According to DFT-r2SCAN, Na3TaF8 [C2/c] has a lattice constant a of 11.47 angstrom, a b-axis lattice constant of 5.313 angstrom, a c lattice constant of 11.05 angstrom, a ρ of 4.607 g/cm^3, an average nearest-neighbor distance of 2.069 angstrom and a cell angle beta (conventional cell) of 120.7 degrees. Experimentally, it has a = 11.52, b = 5.38, c = 11.21 Å (X-ray diffraction, on the paper's own axes). According to DFT-PBEsol, Ba2TeSe2 [I4/mmm] has a me* of 0.41 m_e.